Computed values

Sc2GeO5 [P21/c]
functional: r2SCAN meta-GGA
shear modulus μ: 69 GPa
E-modulus: 178 GPa

tetragonal ZnInAlTe4 [I-4, #82]
functional: r2SCAN meta-GGA
bulk modulus B0: 32 GPa

AgAsS [Pnma], (011) surface
functional: r2SCAN+rVV10
surface energy per unit area: 0.51 J/m^2

SmVO4 [I41/amd]
functional: r2SCAN meta-GGA
bulk modulus B0: 134 GPa
lab value: bulk modulus = 129 GPa (powder, high-pressure X-ray diffraction in methanol-ethanol-water)

monoclinic ZnSnNb2O8 [C2/c, #15]
functional: r2SCAN meta-GGA
cell volume per atom: 11.4 A^3/atom

tetragonal VPd2Cu [I4/mmm, #139]
functional: r2SCAN meta-GGA
total magnetic moment per atom: 0.00 μB/atom

monoclinic HfO2 [P21/c, #14]
functional: PBE0
calculated smallest direct band-gap energy Eg,dir: 6.55 eV
density: 10.08 g/cm³
energy relative to competing phases: -380 meV/atom
lab value: smallest direct gap = 5.61 eV (monoclinic, powder, 300 K, diffuse reflectance), density = 10.3 g/cm³ (monoclinic, powder)

monoclinic Ca3UO6 [P21/c, #14], (112) surface
functional: r2SCAN meta-GGA
surface energy per unit area: 1.10 J/m^2

Ta4NbC4 [I4/m]
functional: the bands' velocities (r2SCAN, with PBEsol's spin-orbit correction)
plasma energy ħω_p calculated with r2SCAN, including any SOC shift: 3.85 eV

rhombohedral Sr3LaNb3O12 [R3, #146]
functional: r2SCAN meta-GGA
shear modulus μ: 63 GPa
E-modulus: 162 GPa

orthorhombic MgZr2O5 [Cmcm, #63]
functional: Boltzmann equation in r2SCAN
off-diagonal share of the lattice thermal conductivity at 300 K from r2SCAN Boltzmann transport: 4.75 %
lattice thermal conductivity anisotropy ratio κ_max/κ_min at 300 K (BTE, r2SCAN): 1.26
300 K lattice thermal conductivity (LTC) in the lowest-κ direction from r2SCAN Boltzmann transport calculations: 8.14 W m⁻¹ K⁻¹
mean relative phonon linewidth at 300 K (BTE, r2SCAN): 2.59 %
directionally averaged lattice thermal conductivity κL at 300 K from the r2SCAN phonon BTE: 9.47 W m⁻¹ K⁻¹
isotropically averaged lattice contribution to the thermal conductivity for a crystallite size of 20 nm at 300 K (DFT, r2SCAN): 3.25 W m⁻¹ K⁻¹

orthorhombic Cs2Rb2O [Pbam, #55]
functional: rev-vdW-DF2
cell volume per atom: 55.9 A^3/atom

rock-salt BaTe [Fm-3m, #225]
functional: r2SCANh
calculated smallest direct band-gap energy Eg,dir: 2.87 eV
density: 5.00 g/cm³
lab value: density = 5.13 g/cm³ (298 K)

tetragonal Ag2MgSiS4 [I-42m, #121]
functional: HSE06 with spin-orbit coupling where it matters, at 300 K
conduction-band DOS effective mass from HSE06: 0.26 mₑ

rhombohedral Zn3Al2Te6 [R3, #146]
functional: AMSET without the carriers' screening of phonons (r2SCAN's bands fitted to HSE06's, with spin-orbit coupling)
AMSET-predicted Seebeck coefficient α at 900 K for 10¹⁹ cm⁻³ electron doping: -551 uV/K
Fröhlich scattering rate for electrons in the pristine material at 900 K: 164.4 per ps
relative contribution of polar optical phonons to electron scattering in the pure crystal at 900 K: 84 %
electrical conductivity at an electron concentration of 10¹⁹ cm⁻³ and 900 K (AMSET): 20 S/cm

rhombohedral RaMg2(AsO4)2 [R-3, #148]
functional: r2SCAN meta-GGA
bulk modulus B0: 66 GPa

KGdMo2O8 [P-1]
functional: r2SCAN+U
bulk modulus B0: 51 GPa

trigonal La3Ga5GeO14 [P321, #150]
functional: TASK
calculated Eg^dir − Eg (TASK): 0.06 eV

Hf3Te2 [I4/mmm]
functional: the Boltzmann equation for a metal (on r2SCAN's electron-phonon coupling, with PBEsol's spin-orbit correction)
electronic mean free path ℓ at T = 300 K from r²SCAN, with any spin–orbit coupling correction included: 5.3 nm
phonon-limited electrical resistivity at 300 K (r2SCAN, including any spin-orbit correction): 63.87 μΩ cm
r2SCAN resistivity of a square wire of width 8 nm at 300 K, including any spin-orbit correction: 62.7 μΩ cm
Drude relaxation time at 300 K: 8.8 fs
ratio of worst-direction to best-direction resistivity in r2SCAN, after any SOC correction: 11.33
lowest principal value of ρe-ph at 300 K from r2SCAN with any correction for spin-orbit interaction: 44.46 μΩ cm

triclinic InMoO3 [P-1, #2], temperature: 300
functional: Boltzmann equation in r2SCAN
mean relative phonon linewidth at 300 K (BTE, r2SCAN): 2.35 %
off-diagonal share of the lattice thermal conductivity at 300 K from r2SCAN Boltzmann transport: 10.74 %

wurtzite-stannite Cu2ZnSiS4
functional: AMSET without the carriers' screening of phonons (r2SCAN's bands fitted to HSE06's, with spin-orbit coupling)
AMSET hole drift mobility at T = 600 K: 11 cm²/Vs
maximum p-type power factor at 600 K from AMSET: 8.7 μW/(cm K²)
thermoelectric power from AMSET for 10¹⁹ holes/cm³ at 600 K: 420 uV/K
ZT_max (p-type, T = 600 K, κph assumed): 0.33
AMSET-calculated p-type mobility at 600 K along the axis with the second-highest mobility: 7 cm²/Vs
hole POP scattering rate at 600 K (undoped crystal): 130.2 per ps

RbK2TbV2O8 [P-3m1], at: A
functional: r2SCAN+rVV10, harmonic
min ω_opt(Γ) (r2SCAN, < 0 if imaginary): 44 cm-1
maximum Γ-point phonon frequency ω_max (r²SCAN, no non-analytic term correction): 961 cm-1
lowest r2SCAN vibrational frequency among modes that double the unit cell (negative for an imaginary mode): -32 cm-1
frequency of the leading phonon instability in r²SCAN (negative, 0 if no mode is unstable): -32 cm-1
highest r2SCAN phonon frequency: 1002 cm-1
lowest phonon at A (negative if imaginary) by r2SCAN: -32 cm⁻¹

ZrTi2Fe9 [R-3m]
functional: r2SCAN+DMFT at 600 K with a fixed double counting
relative change in resistivity for a tenfold reduction in the assumed scattering rate: 11 %
electronic contribution to the thermal conductivity of the paramagnetic phase at 600 K (DMFT): 15.1 W m⁻¹ K⁻¹

triclinic Na4SnO4 [P-1, #2]
functional: PBE0
cell volume per atom: 15.0 A^3/atom
lab value: volume = 15.05 Å³/atom (293 K, diffraction)